Simulation summary

At the DFT (LDA) level, trigonal BiGaSe$_2$Te (space group P3m1) (under 1.5 GPa) shows an average volume per atom of 24.4 Å3/atom.
At the DFT (PBEsol) level, paraelectric lithium niobate (+1.5% biaxial strain parallel to (0001)) shows an average volume per atom of 10.8 Å3/atom. In the lab, unstrained LiNbO3 (R-3c) shows a volume of 10.29 Å³/atom (diffraction).
At the DFT (r2SCAN) level, cubic NiGeAs (space group F-43m) shows an average volume per atom of 16.0 Å3/atom.
At the DFT (LDA) level, tetragonal Li$_2$InCl$_5$ (space group I4/m) shows an average volume per atom of 20.5 Å3/atom.
According to DFT (PBEsol), tetragonal Ba122 (space group I4/mmm) (under 20 GPa) has an average volume per atom of 15.9 Å3/atom. Experiment gives BaFe2As2 (Fmmm) at ambient pressure a volume of 20.28 Å³/atom (100 K, diffraction).
According to PBE+D3(BJ), zincblende zinc sulfide (space group F-43m) has an average volume per atom of 19.4 Å3/atom. When it is measured, the volume is 20.51 Å³/atom (diffraction).
According to DFT (LDA), SnTiS2Se2 (space group P3m1) (+0.5% biaxial strain in the (0001) plane) has an average volume per atom of 21.1 Å3/atom.
According to DFT (PBE), tetragonal CaFe$_2$PbO$_6$ (space group P4/mmm) has an average volume per atom of 11.3 Å3/atom.